Calculated properties

ZnCd2S3 (P-3m1) | hybrid DFT (HSE06) | theoretical band gap 1.04 eV
BeZn₂STe₂ (P6₃mc), (11-20)-plane biaxial strain: -1.5% | DFT (r2SCAN) | theoretical smallest direct gap 0.970 eV
K3Sb (P63/mmc) | DFT (r2SCAN) | volume 43.0 Å³ per atom; vs expt.: volume 42.02 Å³/atom (diffraction)
zirconium niobium selenide ZrNbSe₄ (I-4m2), [001] axis strained uniaxially by -1% | DFT-PBEsol | resistivity from phonons at 300 K (in the basal plane) 116.9 μΩ cm | resistivity from phonons at 300 K (along c) 195.4 μΩ cm | electron-phonon coupling constant λ 0.907 | electrons' mean free path at 300 K 2.067 nm
strontium calcium indium nitride Sr₂CaInN (P4/mmm) | DFT (r2SCAN) | resistivity times mean free path, ρλ (along c) 17.02 10⁻¹⁶ Ω m²
SrPtGa3 (I4mm) | DFT-PBEsol | volume 20.1 Å³ per atom
Al₂STe₂ (Imm2) | MACE-MPA-0 (machine-learned potential) | volume 30.5 Å³ per atom
Ca2PtPd (Fm-3m) | OFR2 (remark: doubtful) | mean Fermi velocity 5.539 10⁵ m/s
RbIn₂ClBr₂ (I4/mmm) | DFT-PBEsol | volume 34.6 Å³ per atom
silver barium arsenide AgBaAs (P-6m2) | PET-OMAD-S (machine-learned potential) | formation energy -0.75 eV per atom
ordered Cs₀.₅Na₀.₅NbO₃ (Pm) | hybrid DFT (HSE06) | theoretical smallest direct gap 4.103 eV
ordered Mg₀.₅Cd₀.₅S (P-4m2), (001)-plane biaxial strain: -1.2% | TPSS | energy relative to the unstrained cell 1.061 meV/atom | mean in-plane stress, positive in tension -0.585 GPa
L12 Pt₃Ga | HISS | volume 14.7 Å³ per atom; vs expt.: Pt3Ga (P4/mbm): volume 14.76 Å³/atom (diffraction)
barium bismuth selenide Ba₃Bi₂Se₆ (R-3m), using the Sr₃Bi₂Se₆ cell parameters | DD-r²SCANH | theoretical smallest direct gap 1.213 eV
La-Pt-Al compound LaPt₅Al₂ (I4/mmm) | PET-OMat-S (machine-learned potential) (remark: without LO-TO splitting) | highest zone-center phonon 331 cm⁻¹
magnesium tungsten selenide MgWSe₄ (P2/c) | DFT (r2SCAN) | density of states within about 0.4 eV of the Fermi level 0.219 states/eV per atom
LiYPtSi (F-43m) | DFT (LDA) | elastic constant C44 44.85 GPa | Poisson's ratio (Hill average) 0.345 | longitudinal speed of sound in a polycrystal 4.651 km/s | transverse speed of sound in a polycrystal 2.262 km/s | elastic Debye temperature 301.0 K
molybdenum monocarbide (Cmcm), 12 GPa | hybrid DFT (HSE06) | theoretical band gap 0.00 eV; vs expt.: MoC (phase not stated) at ambient pressure: band gap 0 eV (a metal, no gap)
YAgTe2 (P3m1) | DFT (r2SCAN) | formation energy -1.09 eV per atom
eta-AuSn₄ (Ccce), (001)-plane biaxial strain: +0.8% | DFT (LDA) | theoretical band gap 0.00 eV
BaPAs (P2₁/m) | DFT (r2SCAN) | theoretical band gap 0.00 eV
CsClF (I4/mmm) | PET-MAD-S 1.6 (machine-learned potential) (remark: without LO-TO splitting) | highest zone-center phonon 426 cm⁻¹
iron tetranitride (P-1), (001)-plane biaxial strain: -2% | DFT (r2SCAN) | density of states within about 0.2 eV of the Fermi level 0.177 states/eV per atom | largest spin moment on one atom 0.000 μB | energy relative to the unstrained cell 12.49 meV/atom | mean in-plane stress, positive in tension -13.85 GPa
RbLiZrF6 (P312) | B3PW91 | theoretical band gap 9.57 eV
Sc5SbAs4 (Immm) | hybrid DFT (HSE06) | volume 21.4 Å³ per atom
magnesium cadmium zinc selenide MgCdZnSe₃ (P3m1) | DFT-PBEsol (remark: without LO-TO splitting) | highest zone-center phonon 298 cm⁻¹
infinite-layer LaNiO₂, (100)-plane biaxial strain: -1% | DFT (r2SCAN) (remark: doubtful) | energy relative to the unstrained cell 2.516 meV/atom | mean in-plane stress, positive in tension -3.149 GPa
Pd10ZnHg (C2/m) | DFT-PBEsol | density of states within about 0.4 eV of the Fermi level 1.166 states/eV per atom | shear modulus (Hill average) 52.70 GPa | Young's modulus (Hill average) 144.6 GPa | highest zone-centre vibration of the computed cell 224.2 cm⁻¹ | energy of mixing from Pd5Zn and Pd5Hg in the C2/m structure 0.026 meV/atom | Poisson's ratio (Hill average) 0.372
ordered Cd₀.₅Mg₀.₅S₀.₅Se₀.₅ (P-4m2) | GW (G0W0@r²SCAN) | theoretical band gap 3.15 eV
CrCu3 (Pm-3m) | PET-OMat-S (machine-learned potential) | volume 12.7 Å³ per atom
yttrium ruthenium zinc carbide YRu₂Zn₂C (P4/mmm) | BLYP | theoretical band gap 0.00 eV
cadmium orthosilicate (Pbam) | HISS | volume 10.6 Å³ per atom